Simulation summary

Calculations on rhombohedral titanium sulfide (TiS2) (R-3m, no. 166) (at 4 GPa) with r2SCAN+D3(BJ) yield a volume of 19.0 Å³ per atom. As measured, TiS2 (C2/m) at ambient pressure has a volume of 39.12 Å³/atom (diffraction). Calculations on C16H4Cl4N4 (P-1) (+1% biaxial strain in the (010) plane) with r2SCAN+D3(BJ)-ATM yield a volume of 12.8 Å³ per atom. In the lab, unstrained C16H4Cl4N4 (P-1) shows a volume of 12.89 Å³/atom (296 K, diffraction). With r²SCAN, we obtain for VPt7Ge2 (I4/mmm) (remark: doubtful) a volume of 15.9 Å³ per atom. Calculations on monoclinic potassium titanium oxide (K2Ti4O9) (C2/m, no. 12) (at 12 GPa) with PBEsol yield a volume of 11.6 Å³ per atom. Calculations on monoclinic Be3Zn2CdSe3Te3 (Cm, no. 8) with r²SCAN yield a volume of 23.9 Å³ per atom. With PBEsol, we obtain for BiMoN3 (Ama2) (+1% uniaxial strain along [100]) a volume of 15.4 Å³ per atom. Calculations on monoclinic LaSiO (C2/m, no. 12) with r²SCAN yield a volume of 20.2 Å³ per atom. With r2SCAN+rVV10, we obtain for trigonal NiAgCu2Al6 intermetallic (P3m1, no. 156) a volume of 14.9 Å³ per atom. With rigid-ion Morse (force field), we obtain for orthorhombic Mg2SiO4 (Cmc21, no. 36) a volume of 9.1 Å³ per atom. In experiments on Mg2SiO4 (Pnma), the volume is 10.37 Å³/atom (295 K, diffraction). With SevenNet-0+D3(BJ) (machine-learned potential), we obtain for triclinic C7H7ClO4 (P-1, no. 2) a volume of 10.5 Å³ per atom. Experiment gives it a volume of 10.36 Å³/atom (120 K, diffraction). With HSE06+D3, we obtain for triclinic C5H9NO3S (P1, no. 1) a volume of 9.3 Å³ per atom. Experiment gives C5H9NO3S (P1) a volume of 9.70 Å³/atom (298 K, diffraction). With PBEsol, we obtain for orthorhombic TiMo7 intermetallic (Cmmm, no. 65) (biaxially strained by -3% in the (100) plane) a volume of 14.8 Å³ per atom. Calculations on CuV2O6 (P-1) (+1% uniaxial strain along [001]) with r²SCAN yield a volume of 12.5 Å³ per atom. Calculations on tetragonal V2Co intermetallic (I4/mcm, no. 140) with rMS-RPBEl yield a volume of 12.5 Å³ per atom. Calculations on CrCo8 (I4/mmm) (+2.4% uniaxial strain along [100]) with SevenNet-0 (machine-learned potential) yield a volume of 10.8 Å³ per atom. With HSE06, we obtain for stannite-type Cu2HgSiTe4 (ε_[100] = -2%, uniaxial) a volume of 28.0 Å³ per atom. With r²SCAN, we obtain for orthorhombic manganese aluminum boride (MnAlB) (Cmmm, no. 65) a volume of 10.9 Å³ per atom. Calculations on monoclinic potassium calcium cadmium telluride (K2CaCd2Te4) (C2/m, no. 12) with HSE06 yield a volume of 35.6 Å³ per atom. With PBEsol, we obtain for hexagonal UAgGa intermetallic (P63/mmc, no. 194) a volume of 18.7 Å³ per atom. Calculations on LaYO3 (P-6m2) (-0.8% biaxial strain in the (0001) plane) with r²SCAN yield a volume of 20.4 Å³ per atom. Calculations on hexagonal lithium zirconium carbide (LiZr3C2) (P63/mmc, no. 194) with PET-OMat-S (machine-learned potential) yield a volume of 17.0 Å³ per atom. With HSE06+D3, we obtain for monoclinic SiF4 (C2/c, no. 15) a volume of 15.1 Å³ per atom. Experimentally, SiF4 (I-43m) has a volume of 15.83 Å³/atom (diffraction). Calculations on rhombohedral MgScAlHfO6 (R3, no. 146) with MACE-MPA-0 (machine-learned potential) yield a volume of 11.0 Å³ per atom. With r2SCAN+SOC, we obtain for orthorhombic magnesium gallium tin nitride (MgGa2SnN4) (Pmm2, no. 25) a volume of 12.1 Å³ per atom. With r2SCAN+rVV10, we obtain for trigonal MoW2Se3Te3 (P3m1, no. 156) (at 2 GPa) a volume of 22.3 Å³ per atom. With PET-MAD-S 1.6 (machine-learned potential), we obtain for H-type La2Si2O7 a volume of 13.2 Å³ per atom. In the lab, it shows a volume of 13.17 Å³/atom (diffraction). With r²SCAN, we obtain for orthorhombic CdSiSbAs (I212121, no. 24) a volume of 27.1 Å³ per atom. With MACE-MPA-0 (machine-learned potential), we obtain for hexagonal silver mercury aluminum oxide (AgHgAl2O4) (P-6m2, no. 187) a volume of 12.2 Å³ per atom. Calculations on cubic perovskite TlMnF3 with r²SCAN yield a volume of 15.1 Å³ per atom. With EAM (force field), we obtain for monoclinic FeCo4Ni8 intermetallic (C2/m, no. 12) (at 8 GPa) a volume of 10.6 Å³ per atom. Calculations on tetragonal V8Mo intermetallic (I4/mmm, no. 139) with PBEsol yield a volume of 13.2 Å³ per atom. With rev-vdW-DF2, we obtain for monoclinic PtTa2S4Se2 (C2/m, no. 12) (at 3 GPa) a volume of 19.0 Å³ per atom.